LiNbO3 (R-3): calculated and measured properties

### Volume
| source | value | notes |
|---|---|---|
| experiment | 11.26 Å³/atom | diffraction |
| HSE06 hybrid DFT | 11.93 Å³/atom | calculated |